| Formula | Method | Lattice parameter a [Å] | b-axis lattice constant [Å] | Unit-cell parameter c [Å] | experiment |
|---|---|---|---|---|---|
| nickel orthoborate kotoite | PBE+U | 4.521 | 5.497 | 8.445 | a = 4.459, b = 5.396, c = 8.297 Å (diffraction, on the paper's own axes) |